Calculated properties

## Al<sub>3</sub>TlInSb<sub>5</sub> (Imm2, orthorhombic)
PBEsol results
remark: without LO-TO splitting
top zone-centre optical mode: 316 1/cm

## TlSrO<sub>6</sub>I (P312, trigonal)
HSE06 results
calculated VBM–CBM gap: 3.2 eV

## Cu2Al (P-3m1)
PBEsol results
heat of formation: -0.2 eV per atom
experiment: Cu2Al (phase not stated): formation enthalpy -16.5 kcal/mol (298 K)

## stannite copper manganese tin selenide
CHGNet 0.3.0 (machine-learned potential) results
lowest q = 0 optical phonon frequency ν<sub>opt</sub> (minus sign if imaginary): 22.74 1/cm

## GaAlB2Sb4 (Pmm2), +2% biaxial strain in the (001) plane
AM05 results
V/N: 24 A^3/atom

## YInO3 (Pnma), +2.25% shear strain between [001] and [010]
optB86b-vdW results
calculated E<sub>g</sub>^dir: 2.826 eV

## Zn<sub>2</sub>Hg<sub>2</sub>Se<sub>3</sub>Te (Cm, monoclinic)
Stillinger-Weber (force field) results
modulus of rigidity (Hill average): 23.37 GPa
Young's modulus (Voigt–Reuss–Hill average): 61.90 GPa
ν<sub>H</sub>: 0.324
polycrystalline P-wave velocity: 3.596 km s⁻¹
isotropic aggregate V<sub>S</sub>: 1.833 km s⁻¹
Debye temperature from elastic constants: 204.5 K

## hafnium indium carbide MAX phase, under 12 GPa pressure
r²SCAN results
phonon-limited in-plane resistivity ρ<sub>ab</sub> at 300 K: 8.085 μΩ·cm
phonon-limited resistivity along the c axis at 300 K: 39.00 μΩ·cm
electron-phonon coupling strength λ: 0.165
electron mean free path λ (300 K): 17.12 nm
experiment: Hf2InC (P63/mmc) at ambient pressure: resistivity 20 μΩ cm (polycrystal, 295 K), resistivity 19 μΩ cm (300 K)

## AgAuMg<sub>2</sub>Sr (Fmm2, orthorhombic)
rVV10 results
V/N: 25 A^3/atom

## Al<sub>2</sub>Ta<sub>3</sub>Ti<sub>3</sub>C<sub>4</sub> (P-3m1, trigonal)
PBEsol results
remark: without LO-TO splitting
top zone-centre optical mode: 674 1/cm

## Al<sub>4</sub>Sc<sub>3</sub>YGe<sub>4</sub> (Cm, monoclinic)
rev-vdW-DF2 results
remark: doubtful: it includes the strain energy of another functional's geometry
heat of formation: -0.6 eV per atom

## PdRu<sub>2</sub>W (P4/mmm, tetragonal)
MS2 results
DOS within ~0.2 eV of E<sub>F</sub>: 0.456 states/eV per atom
average Fermi velocity: 5.575 10⁵ m/s